Computed values

formula & space group & system & expt. & functional & remark & result \\
\hline
MnTe & Fm-3m & - & MnTe (P63/mmc): ordered moment 4.62 μB (for Mn, at 2 K, by neutron diffraction, on a single crystal); MnTe (hexagonal, P63/mmc): longitudinal speed of sound 3.42 km/s (82 K, in 40 kOe magnetic field), transverse speed of sound 1.73 km/s (321 K, in 40 kOe magnetic field) & PBEsol & not the ground state & C12 13.55 GPa; C44 21.70 GPa; largest local magnetic moment (spin contribution) 3.935 μB; Poisson's ratio (Hill) 0.242; longitudinal sound speed in the polycrystalline material 3.738 km s⁻¹; polycrystalline transverse sound velocity 2.180 km s⁻¹ \\
Ni & Fm-3m & - & C12 147.3 GPa (cubic, single crystal, 298 K), C44 124.7 GPa (fcc), ordered moment 0.6 μB (fcc, for Ni, 0 K, neutron diffraction) & WC & - & C12 176.3 GPa; C44 136.2 GPa; largest local magnetic moment (spin contribution) 0.665 μB \\
bcc iron & Im-3m & - & C12 141 GPa (α, single crystal), C44 116 GPa (α, 298 K), ordered moment 2.22 μB (bcc, for Fe, polarised neutron diffraction) & RPBE & - & C12 131.7 GPa; C44 84.06 GPa; largest local magnetic moment (spin contribution) 2.281 μB \\
fcc cobalt & - & - & C12 160 GPa (298 K), C44 92 GPa (298 K), Poisson's ratio 0.337 (β (fcc), 298 K); Co (P63/mmc): longitudinal speed of sound 5.73 km/s (polycrystal); Co (cubic close-packed (fcc), nanocrystalline, Fm-3m): ordered moment 1.8 μB (film, 21.6 nm, for Co, 300 K, SQUID magnetometry); Co (hcp, P63/mmc): transverse speed of sound 3037 m/s (polycrystal) & PBE & - & C12 166.4 GPa; C44 142.9 GPa; largest local magnetic moment (spin contribution) 1.745 μB; Poisson's ratio (Hill) 0.289; longitudinal sound speed in the polycrystalline material 6.201 km s⁻¹; polycrystalline transverse sound velocity 3.377 km s⁻¹ \\
AgMn & Pm-3m & constrained to the CdAg lattice & - & r²SCAN & - & C12 45.04 GPa; C44 47.98 GPa; largest local magnetic moment (spin contribution) 4.372 μB; Poisson's ratio (Hill) 0.280 \\
Fe2ReSi & Fm-3m & - & - & PBEsol & - & C12 280.0 GPa; C44 108.8 GPa; largest local magnetic moment (spin contribution) 1.194 μB; Drude plasma energy ħω_p averaged over directions 4.245 eV; mean ρ_0 × λ over crystal directions 10.30 10⁻¹⁶ Ω m²; Poisson's ratio (Hill) 0.413 \\
Cr2SnV & Fm-3m & - & - & PBEsol & doubtful & C12 121.6 GPa; C44 89.78 GPa; largest local magnetic moment (spin contribution) 1.916 μB; Poisson's ratio (Hill) 0.292; longitudinal sound speed in the polycrystalline material 5.875 km s⁻¹; polycrystalline transverse sound velocity 3.185 km s⁻¹ \\
HfN2Ru & P4/mmm & - & - & PBEsol & - & C12 334.0 GPa; C13 140.6 GPa; C33 641.7 GPa; C44 34.27 GPa; largest local magnetic moment (spin contribution) 0.399 μB; Poisson's ratio (Hill) 0.370 \\
AlCu2InO4 & P-3m1 & - & - & PBE & doubtful & C12 91.61 GPa; hole eff. mass (directional harmonic avg.) 3.432 m0 \\
Fe2HfV & Fm-3m & - & - & PBEsol & - & C12 145.5 GPa; C44 46.22 GPa; largest local magnetic moment (spin contribution) 0.676 μB; Drude plasma energy ħω_p averaged over directions 4.177 eV; mean ρ_0 × λ over crystal directions 8.931 10⁻¹⁶ Ω m²; Poisson's ratio (Hill) 0.367 \\
cobalt aluminide (CoAl) & Pm-3m & constrained to the RuAl lattice & - & r²SCAN & - & C12 47.61 GPa; C44 93.29 GPa; largest local magnetic moment (spin contribution) 0.572 μB; Poisson's ratio (Hill) 0.166; longitudinal sound speed in the polycrystalline material 5.080 km s⁻¹; polycrystalline transverse sound velocity 3.217 km s⁻¹ \\
Mn & Im-3m & - & Mn (I-43m): ordered moment 0.2 μB (for Mn) & PBEsol & - & C12 250.4 GPa; C44 146.9 GPa; largest local magnetic moment (spin contribution) 0.630 μB \\
VPt3 & Pm-3m & - & VPt3 (phase not stated): ordered moment 1 μB (for V, 1.7 K, atomically ordered) & PBEsol & - & C12 214.8 GPa; C44 154.6 GPa; largest local magnetic moment (spin contribution) 1.377 μB; Poisson's ratio (Hill) 0.303; longitudinal sound speed in the polycrystalline material 4.924 km s⁻¹; polycrystalline transverse sound velocity 2.619 km s⁻¹ \\
B2 HfCo & Pm-3m & - & - & PBE & not the ground state & C12 120.0 GPa; C44 65.52 GPa; Poisson's ratio (Hill) 0.324; longitudinal sound speed in the polycrystalline material 4.474 km s⁻¹; polycrystalline transverse sound velocity 2.284 km s⁻¹; θ_D from elastic constants 303.4 K \\
Al2PtTi & Fm-3m & - & - & PBEsol & - & C12 129.9 GPa; C44 84.67 GPa; largest local magnetic moment (spin contribution) 1.290 μB; Poisson's ratio (Hill) 0.329; longitudinal sound speed in the polycrystalline material 5.260 km s⁻¹; polycrystalline transverse sound velocity 2.653 km s⁻¹ \\
CrN2Zr & P4/mmm & - & - & PBE & - & C12 132.9 GPa; C13 100.3 GPa; C33 498.2 GPa; C44 116.5 GPa; largest local magnetic moment (spin contribution) 2.775 μB; Poisson's ratio (Hill) 0.233 \\
rock-salt CrN & Fm-3m & - & ordered moment 2.4 μB (for Cr, in the orthorhombic phase below the Néel point, by neutron diffraction); CrN (Fm-3m): Poisson's ratio 0.22 (film) & RPBE & not the ground state & C12 121.6 GPa; C44 108.6 GPa; largest local magnetic moment (spin contribution) 2.637 μB; Poisson's ratio (Hill) 0.264; longitudinal sound speed in the polycrystalline material 7.802 km s⁻¹; polycrystalline transverse sound velocity 4.419 km s⁻¹ \\
Heusler Co2SnTi & - & - & ordered moment 1.03 μB (for Co, Moment per Co) & PBEsol & - & C12 146.0 GPa; C44 105.3 GPa; largest local magnetic moment (spin contribution) 1.011 μB; Poisson's ratio (Hill) 0.304; longitudinal sound speed in the polycrystalline material 5.827 km s⁻¹; polycrystalline transverse sound velocity 3.091 km s⁻¹ \\
Heusler TmAu2In & Fm-3m & - & - & PBEsol & - & C12 83.01 GPa; C44 31.58 GPa; largest local magnetic moment (spin contribution) 1.371 μB; Poisson's ratio (Hill) 0.388; longitudinal sound speed in the polycrystalline material 2.967 km s⁻¹; polycrystalline transverse sound velocity 1.271 km s⁻¹ \\
B2 nickel monoaluminide & Pm-3m & constrained to the IrAl lattice & unstrained NiAl (Pm-3m): Poisson's ratio 0.313 (polycrystal, 295 K); unstrained NiAl (B2, Pm-3m): C44 112 GPa (single crystal, 298 K); unstrained NiAl (Pm-3m): C12 135.4 GPa (single crystal) & PBE & - & C12 73.74 GPa; C44 76.10 GPa; Poisson's ratio (Hill) 0.277; longitudinal sound speed in the polycrystalline material 5.376 km s⁻¹; polycrystalline transverse sound velocity 2.987 km s⁻¹; θ_D from elastic constants 414.1 K \\
FeV & Pm-3m & - & ordered moment 1.14 μB (CsCl type, ordered, for Fe, approximate, derived from sublattice moments of 80% ordered sample) & PBEsol & - & C12 199.8 GPa; C44 77.47 GPa; largest local magnetic moment (spin contribution) 0.998 μB; Poisson's ratio (Hill) 0.376; longitudinal sound speed in the polycrystalline material 6.342 km s⁻¹; polycrystalline transverse sound velocity 2.825 km s⁻¹ \\
CCo3Li & Pm-3m & - & - & PBE & - & C12 78.81 GPa; C44 63.89 GPa; Poisson's ratio (Hill) 0.284; longitudinal sound speed in the polycrystalline material 6.973 km s⁻¹; polycrystalline transverse sound velocity 3.828 km s⁻¹; θ_D from elastic constants 583.8 K \\
PtSiV & F-43m & - & - & PBEsol & - & C12 138.0 GPa; C44 35.61 GPa; largest local magnetic moment (spin contribution) 1.375 μB; Poisson's ratio (Hill) 0.385; longitudinal sound speed in the polycrystalline material 4.922 km s⁻¹; polycrystalline transverse sound velocity 2.131 km s⁻¹ \\
L12 Fe3Ga & Pm-3m & - & Fe3Ga (Fm-3m): ordered moment 2.5 μB (for Fe) & r²SCAN & - & C12 160.5 GPa; C44 129.2 GPa; largest local magnetic moment (spin contribution) 2.552 μB; Poisson's ratio (Hill) 0.342 \\
Fe3Sn & Pm-3m & - & Fe3Sn (P63/mmc): ordered moment 2.2 μB (for Fe, saturation magnetisation) & PBEsol & - & C12 145.5 GPa; C44 108.2 GPa; largest local magnetic moment (spin contribution) 2.185 μB; Poisson's ratio (Hill) 0.317; longitudinal sound speed in the polycrystalline material 5.431 km s⁻¹; polycrystalline transverse sound velocity 2.812 km s⁻¹ \\
CuO2Zn & P-4m2 & - & - & PBE & - & C12 73.67 GPa; C13 121.8 GPa; C33 162.6 GPa; C44 47.13 GPa; largest local magnetic moment (spin contribution) 0.522 μB; Poisson's ratio (Hill) 0.395 \\
AlCo2V & Fm-3m & - & ordered moment 0.92 μB (for Co) & PBEsol & - & C12 164.8 GPa; C44 138.1 GPa; largest local magnetic moment (spin contribution) 0.873 μB; Poisson's ratio (Hill) 0.284; longitudinal sound speed in the polycrystalline material 7.144 km s⁻¹; polycrystalline transverse sound velocity 3.925 km s⁻¹ \\
L21 AlMn2V & - & - & ordered moment 1.5 μB (for Mn, give or take 0.3, by neutron diffraction) & PBEsol & doubtful & C12 151.6 GPa; C44 130.8 GPa; largest local magnetic moment (spin contribution) 1.324 μB; Poisson's ratio (Hill) 0.276; longitudinal sound speed in the polycrystalline material 7.314 km s⁻¹; polycrystalline transverse sound velocity 4.068 km s⁻¹ \\
AlF6LiZn & P312 & - & - & PBEsol & doubtful & C12 66.04 GPa; Poisson's ratio (Hill) 0.289; longitudinal sound speed in the polycrystalline material 6.393 km s⁻¹ \\
AgAl2Co & P4/mmm & - & - & PBEsol & - & C12 82.39 GPa; C13 115.9 GPa; C33 148.6 GPa; C44 76.09 GPa; largest local magnetic moment (spin contribution) 0.530 μB; Poisson's ratio (Hill) 0.306 \\
Heusler MnNi2Sn & Fm-3m & - & - & r²SCAN & - & C12 142.2 GPa; C44 94.17 GPa; largest local magnetic moment (spin contribution) 3.848 μB; Poisson's ratio (Hill) 0.361 \\
Al2CoRh & P4/mmm & - & - & PBE & - & C12 129.7 GPa; C13 125.0 GPa; C33 317.8 GPa; C44 122.0 GPa; largest local magnetic moment (spin contribution) 0.308 μB; Poisson's ratio (Hill) 0.258 \\